Computed values

HSE06 gives Mg3Se2S (space group Cmc21) a total (electronic + ionic) dielectric constant of 6.7.
HSE06 predicts that AgCuHgSiS4 (space group Pc) has a computed band gap of 1.60 eV.
r²SCAN+rVV10 gives the (0001) facet of hexagonal perovskite Ba₅O₁₅Ta₄ an ionization potential of 5.02 eV.
Experiment gives CuAlS2 (I-42d) a volume of 18.57 Å³/atom (diffraction). r2SCAN gives CuAlS2 (space group P-4m2) a V/N of 18.3 Å^3/atom.
Measurements on ZnSiAs2 (I-42d) find a thermal conductivity of 14 W/(m K) (300 K) and a thermal conductivity of 14 W/(m K) (300 K). r²SCAN+rVV10 gives chalcopyrite ZnSiAs2 (space group I-42d) a κL along a at 300 K (BTE, r2SCAN) of 23.58 W/(m K), a r2SCAN lattice thermal conductivity κL in the b direction at 300 K from the phonon Boltzmann equation of 23.58 W/(m K), a phonon thermal conductivity along the c axis at 300 K from r2SCAN Boltzmann transport calculations of 21.09 W/(m K), a phonon mean free path at 50% cumulative lattice thermal conductivity at 300 K (BTE, r2SCAN) of 275.0 nm, an average lattice thermal conductivity κL at 300 K without isotope scattering (Boltzmann transport equation, r2SCAN) of 23.67 W/(m K) and a 4ph share of heat-carrying phonon scattering at T = 300 K in vdW-corrected r2SCAN of 10.2 %.
r²SCAN+rVV10 gives tetragonal Cd₄S₃Te (space group I-42m, #121) a crystallographic density Dx of 5.15 g/cm3, a ΔE vs. competing phases of 23 meV/atom and an atomization energy per atom of 2.83 eV atom⁻¹.
r²SCAN, from the Fermi surface predicts that cubic Ag₂CdMg (space group Fm-3m, #225) has a mean intraband plasma frequency of 8.73 eV.
G0W0 with spin-orbit coupling gives In2AsP (space group P-4m2) a computed band gap of 0.83 eV.
r²SCAN, with independent particles predicts that Y4RhGa3 (space group Pmm2) has a film extinction coefficient at 193 nm of 2.07, a refractive index n of the film at 193 nm of 1.42 and a thickness for OD 3 at 193 nm of 53 nm.
r2SCAN gives the (001) surface of orthorhombic Fe3B (space group Pnma) a workfunction of 4.42 eV.
r2SCAN predicts that orthorhombic NaPd₃Si₂ (space group Imm2, #44) has an enthalpy of formation of -0.64 eV atom⁻¹.
r2SCAN gives perovskite GaGdO₃ (remark: without scattering by spins) a κL along a at 300 K (BTE, r2SCAN) of 6.00 W/(m K), a r2SCAN lattice thermal conductivity κL in the b direction at 300 K from the phonon Boltzmann equation of 7.27 W/(m K), a phonon thermal conductivity along the c axis at 300 K from r2SCAN Boltzmann transport calculations of 7.22 W/(m K), an average lattice thermal conductivity κL at 300 K without isotope scattering (Boltzmann transport equation, r2SCAN) of 6.90 W/(m K) and a largest eigenvalue of κ_lat (r2SCAN, phonon BTE, T = 300 K) of 7.27 W/(m K).